Simulation summary

## Cu$_2$Ni$_3$Ge (Cmmm)
DFT (LDA) results
D(E) averaged from about 0.2 eV below to about 0.2 eV above E$_F$: 0.398 states/eV per atom

## HgCd$_2$SSe$_2$ (P3m1)
DFT-HSE06 results
ΔH$_f$: -0.61 eV per atom

## In$_5$As$_4$Sb (I$\bar{4}$m2), +1.6% uniaxial strain parallel to [001]
HISS+SOC results
calculated min. direct gap: 0.343 eV
E(ε) − E(0): 1.444 meV/atom
uniaxial normal stress (compression negative): 1.010 GPa

## 1T-VSe2 (P-3m1), -1.6% biaxial strain in the (0001) plane
r2SCAN+D3(BJ) results
net magnetization: 0.36 μB per atom

## Ir$_4$ScY$_3$ (P4/mmm)
DFT-r2SCAN results
a-axis length: 3.297 angstrom
c-axis lattice parameter: 14.00 angstrom
density: 11.79 g/cc
average nearest-neighbor distance ⟨d$_{NN}$⟩: 2.890 angstrom

## Pt$_5$Rh (C2/m), uniaxial [100] strain of +3.6%, laterally clamped
DFT-PBEsol results
D(E) averaged from about 0.2 eV below to about 0.2 eV above E$_F$: 1.930 states/eV per atom
E(ε) − E(0): 21.48 meV/atom
uniaxial normal stress (compression negative): 12.11 GPa

## CuYOS (R$\bar{3}$m)
GW (G0W0 from r2SCAN) results
calculated min. direct gap: 2.502 eV

## ZrRuTe (F-43m)
WC results
ΔH$_f$: -0.68 eV per atom

## Zn$_2$CdMgS$_4$ (P3m1)
DFT-r2SCAN results
ΔH$_f$: -1.09 eV per atom

## Cu$_3$NiMg$_2$ (R$\bar{3}$m)
DFT-HSE06 results
lowest q = 0 optical phonon frequency ν$_{opt}$ (minus sign if imaginary): 88.80 cm-1

## Hf3S2SeTe3 (R3)
rev-vdW-DF2 results
V/N: 26.9 Å³ per atom

## titanium nitride bromide (TiNBr) (R$\bar{3}$m)
rVV10 results
remark: without LO-TO splitting
maximum zone-center phonon frequency (no LO-TO splitting): 592 cm-1

## W$_5$Ta (Cmmm), 6 GPa
r2SCAN+D3(BJ) results
D(E) averaged from about 0.2 eV below to about 0.2 eV above E$_F$: 0.342 states/eV per atom

## Mg$_2$CaSb$_2$O$_8$ (P$\bar{3}$)
DFT-PBEsol results
ΔH$_f$: -1.97 eV per atom

## Ga$_4$Ge$_4$Te$_3$S (Pm)
rVV10 results
avg. distance from Te to its 3 NNs: 2.708 angstrom
avg. distance from S to its 3 NNs: 2.464 angstrom

## In$_2$Ba (P6/mmm)
DFT-HSE06 results
bulk modulus K: 31 GPa

## CuAg (P6$_3$/mmc), using the SnCu cell parameters
DFT (LDA) results
lowest q = 0 optical phonon frequency ν$_{opt}$ (minus sign if imaginary): 58.70 cm-1

## AlGa$_2$Sb$_3$ (I$\bar{4}$m2), +2.4% uniaxial strain parallel to [100]
PET-OMat-S (machine-learned potential) results
E(ε) − E(0): 3.853 meV/atom
uniaxial normal stress (compression negative): 1.662 GPa

## AuSr$_2$P (R$\bar{3}$m)
sX-LDA results
calculated electronic band gap: 0.68 eV

## xenotime-type lutetium(III) phosphate, +1.5% uniaxial strain parallel to [001]
DFT-PBEsol results
V/N: 11.5 Å³ per atom
experiment: unstrained LuPO4 (I41/amd): volume = 11.40 Å³/atom (diffraction)

## Ni$_2$Fe$_2$PdCr (Imm2)
PET-OMat-S (machine-learned potential) results
remark: not the ground state
V/N: 12.4 Å³ per atom

## CdZn7S7Se (P3m1)
DFT-PBEsol results
lowest q = 0 optical phonon frequency ν$_{opt}$ (minus sign if imaginary): 26.40 cm-1

## ScZrZn6 (P-6m2), on the lattice of YZrZn6
DFT-PBEsol results
calculated electronic band gap: 0.00 eV

## AuTiZr$_2$ (P4/mmm)
DFT-HSE06 results
bulk modulus K: 122 GPa

## MgHgSe2 (P-4m2)
HSE03 results
calculated electronic band gap: 1.31 eV

## W$_4$HfS$_{10}$ (C2/m)
r2SCAN+rVV10 results
remark: without LO-TO splitting
maximum zone-center phonon frequency (no LO-TO splitting): 435 cm-1

## AlMo$_2$WC$_2$ (P6$_3$/mmc)
DFT-r2SCAN results
ΔH$_f$: -0.03 eV per atom

## Sn$_2$Sr$_3$O$_7$ (Cmmm)
MACE-MPA-0 (machine-learned potential) results
remark: doubtful: it relaxed to a cell whose proportions differ from the given one's by over 8%; without LO-TO splitting
maximum zone-center phonon frequency (no LO-TO splitting): 709 cm-1

## Ti$_5$Si (R32)
N12-SX results
D(E) averaged from about 0.2 eV below to about 0.2 eV above E$_F$: 0.454 states/eV per atom

## ZrTiGe (Ima2)
DFT-PBEsol results
calculated electronic band gap: 0.00 eV

## HfCu$_2$Se$_3$ (C2/m)
DFT-r2SCAN results
hole effective mass (harmonic mean over directions): 0.510 m0

## ScPdNi4 (F-43m), -3% uniaxial strain along [110]
DFT-PBEsol results
V/N: 12.2 Å³ per atom